Computed values

Calculations on CoRhFeGa [#47] with MACE-MPA-0 (machine-learned potential) yield an atomic volume of 13.0 Å^3/atom.
With PET-OMat-S (machine-learned potential), we obtain for ZrZnIn2 [P4/mmm] a highest Gamma-point phonon wavenumber of the calculated cell of 212.0 cm⁻¹.
Calculations on ScZr4Tl [Cmmm] with DFT (PBEsol) yield a B_0 of 88 GPa.
Calculations on Mg2PtCu [#123] with DFT (PBEsol) yield a softest optical mode frequency at q = 0 (negative if unstable) of -32.79 cm⁻¹.
Calculations on CrAu5 [Pmmm] with PET-OMat-S (machine-learned potential) yield an atomic volume of 17.5 Å^3/atom.
With r2SCAN meta-GGA, we obtain for Ti2MoPt [Fm-3m] (on the lattice of Hf2MoPt) (remark: without LO-TO splitting) a highest Γ-point phonon frequency of 201 cm⁻¹.
Calculations on SiO2 (silicon(IV) oxide) [#20] (under 4 GPa pressure) with PET-OMAD-S (machine-learned potential) yield an atomic volume of 13.0 Å^3/atom. In the lab, SiO2 (C2221) at ambient pressure shows a volume of 15.08 Å³/atom (diffraction).
With r2SCAN+D4, we obtain for La3LuS4F4 [Imm2] (remark: doubtful: it includes the strain energy of another functional's geometry) a mixing energy relative to LaSF and LuSF in the P63/mmc structure of 23.38 meV atom⁻¹.
With DFT (PBEsol), we obtain for CsBrF2 [#58] (remark: without LO-TO splitting) a highest Γ-point phonon frequency of 450 cm⁻¹.
Calculations on ZnHgS2 [Pmn21] with HSE06 hybrid DFT yield a computed band-gap energy of 1.51 eV.
With DFT (PBEsol), we obtain for Cu6InGa [P-6m2] a B_0 of 140 GPa.
With r2SCAN meta-GGA, we obtain for Zr2CuAs4 [P-4m2] (+1.5% biaxial strain in the (001) plane, other dimensions held) a softest optical mode frequency at q = 0 (negative if unstable) of 80.23 cm⁻¹.
Calculations on GaB3As3Bi [#156] with B3LYP yield a computed E_g (direct) of 0.997 eV.
Calculations on Cs2TiSe3 [#63] (in the unit cell of Cs2ZrSe3) with HSE06 hybrid DFT yield a mean nearest-neighbour (NN) spacing of 2.866 Å and a Ti-site bond length averaged over the 5 nearest neighbours of 2.520 Å.
With r2SCAN meta-GGA, we obtain for IrCu2Zn [I4/mmm] (on the lattice of IrRh2Zn) a basal-plane ρλ of 11.38 10⁻¹⁶ Ω m² and a c-axis resistivity–mean free path product of 11.05 10⁻¹⁶ Ω m².
Calculations on Ga2Ge2O7 [#12] (in the unit cell of Sc2Ge2O7) with SCAN0 yield a computed E_g (direct) of 4.543 eV.
Calculations on KNaTeCl6 [#149] with DFT (PBEsol) yield an atomic volume of 31.1 Å^3/atom.
With DFT (PBEsol), we obtain for Mg2ZnN2 [I4/mmm] (at 4 GPa) (remark: without LO-TO splitting) a highest Γ-point phonon frequency of 739 cm⁻¹.
Calculations on HfAg3S4 [#215] with HSE06 hybrid DFT yield a B_0 of 23 GPa.
Calculations on Ta2NbSi2 [#127] with r2SCAN meta-GGA yield a density of states within about 0.2 eV of the Fermi energy of 0.563 states/eV per atom.
Calculations on AlBN2 [#115] (under 5 GPa pressure) with r2SCAN meta-GGA yield a computed E_g (direct) of 3.636 eV.
Calculations on Cs2AsBr5 [#107] with BLYP yield a B_0 of 6 GPa.
With r2SCAN meta-GGA, we obtain for Hf2ZrTa3Ti6 [#65] a calculated density of 9.402 g/cc, a mean nearest-neighbour (NN) spacing of 2.816 Å, a lattice parameter along the a axis of 4.871 Å, a b lattice parameter of 14.60 Å, a c-axis lattice parameter of 6.347 Å and a Ti-site bond length averaged over the 14 nearest neighbours of 3.101 Å.
With HSE06 hybrid DFT, we obtain for Sr2Ca2Bi2S [#139] (-3% uniaxial deformation along [001]) a computed E_g (direct) of 1.101 eV, an E_strain of 8.371 meV atom⁻¹ and a uniaxial stress (+ tensile, − compressive) of -2.725 GPa.